ZrO2 (space group C2/m)
functional: DFT-r2SCAN
mean atomic volume: 15 A^3/atom
lab value: ZrO2 (P21/c): volume 11.70 Å³/atom (diffraction)

chalcopyrite MgSnAs2 (space group I-42d), In substituting for Sn, 1 in 8
functional: LAK
remark: doubtful: it includes the strain energy of another functional's geometry
substitutional energy: 0.4 eV

PtNiGe2 (space group Pmc2_1)
functional: DFT-PBEsol
mean atomic volume: 15 A^3/atom

tetragonal Fe2As (space group P4/nmm), (100) surface, 9.2 Å film
functional: DFT-r2SCAN
remark: doubtful: it includes the strain energy of another functional's geometry
specific surface energy: 1.2 J m-2